{"compound": "cubic S2 Sn1", "space_group": "Fd-3m, cubic", "system": "shear strain of +5.4% between the [001] and [110] directions", "method": "r2SCAN+D3(BJ)", "remark": "without LO-TO splitting", "highest optical phonon frequency at Γ [cm-1]": 334, "lab value": "unstrained S2 Sn1 (P-3m1): highest zone-centre phonon = 339 cm⁻¹ (single crystal, room-temperature far-infrared reflectivity)"}
{"compound": "monoclinic ordered Mg0.5Zn0.5S", "space_group": "Cm, monoclinic", "method": "r²SCAN", "static dielectric constant ε0": 7.4}
{"compound": "orthorhombic Ge1 Ti1", "space_group": "Imm2, orthorhombic", "system": "same cell size and shape as SnGe", "method": "PBEsol+DMFT", "long-time d-shell moment in the paramagnet (maximum over sites) [μB]": 1.004, "maximum short-time (τ = 0) d-shell moment [μB]": 1.867, "quasi-particle mass in units of the bare band mass": 1.696}
{"compound": "ZrTiPd", "space_group": "P4/nmm", "system": "+0.8% biaxial strain in the (001) plane", "method": "r²SCAN", "remark": "without LO-TO splitting", "highest optical phonon frequency at Γ [cm-1]": 290}
{"compound": "monoclinic Bi1 Sb1 Se1 Te2", "space_group": "P2/m, monoclinic", "system": "-0.75% strain applied along the [010] axis", "method": "HSE12", "theoretical E_gap [eV]": 0.66}
{"compound": "cubic F2 H8 N1 P1", "space_group": "F-43m, cubic", "method": "LDA", "CBM effective mass [m_e]": 0.71}
{"compound": "tetragonal ordered VNi2Al1.5Ga1.5", "space_group": "I4/mmm, tetragonal", "method": "r2SCAN+rVV10", "ΔHf [eV atom⁻¹]": -0.45}
{"compound": "CdZn2Se3", "space_group": "Cc", "method": "r²SCAN", "cell volume per atom [A^3/atom]": 24.6}
{"compound": "tetragonal As4 Ge1 Mg2 Pb1", "space_group": "I-4, tetragonal", "method": "WC", "lowest ω_opt(Γ) (< 0 if imaginary) [cm-1]": 52.15}
{"compound": "trigonal Hf2 O9 Pb3 Sn1", "space_group": "P3m1, trigonal", "method": "MACE-MPA-0 (machine-learned potential)", "remark": "without LO-TO splitting", "highest optical phonon frequency at Γ [cm-1]": 740}
{"compound": "triclinic Ag1 Cu1 Ga2 S2 Se2", "space_group": "P1, triclinic", "method": "GGA-PBEsol", "remark": "without LO-TO splitting", "highest optical phonon frequency at Γ [cm-1]": 338}
{"compound": "rhombohedral Cr1 Nb4", "space_group": "R-3m, rhombohedral", "method": "LDA", "near-Fermi-level density of states (DOS, window half-width ≈ 0.2 eV) [states/eV per atom]": 1.145}
{"compound": "tetragonal Cs1 In1 S2", "space_group": "I-4m2, tetragonal", "method": "MACE-MPA-0 (machine-learned potential)", "cell volume per atom [A^3/atom]": 30.9}
{"compound": "trigonal Ga1 H1 S1 Si2", "space_group": "P3m1, trigonal", "method": "HSE", "theoretical E_gap [eV]": 1.97}
{"compound": "hexagonal Al", "space_group": "P6/mmm, hexagonal", "method": "HSE", "remark": "without LO-TO splitting", "highest optical phonon frequency at Γ [cm-1]": 320}
{"compound": "HfNb3Ti2N6", "space_group": "P3m1", "method": "r²SCAN", "mass per unit volume [g/cm3]": 8.443, "mean NN distance [angstrom]": 2.175, "length of lattice vector a [angstrom]": 2.988, "c [angstrom]": 16.20, "mean distance d_avg of the 6 nearest atoms from the Ti site [angstrom]": 2.159}